First-principles data

Ba₂MnTeO₆ (space group Fm-3m) by WC (remark: not the ground state) => highest spin magnetic moment among all atomic sites 4.299 μ_B; vs experiment: ordered moment 4.34 μB (for Mn, 2.1 K, neutron powder diffraction)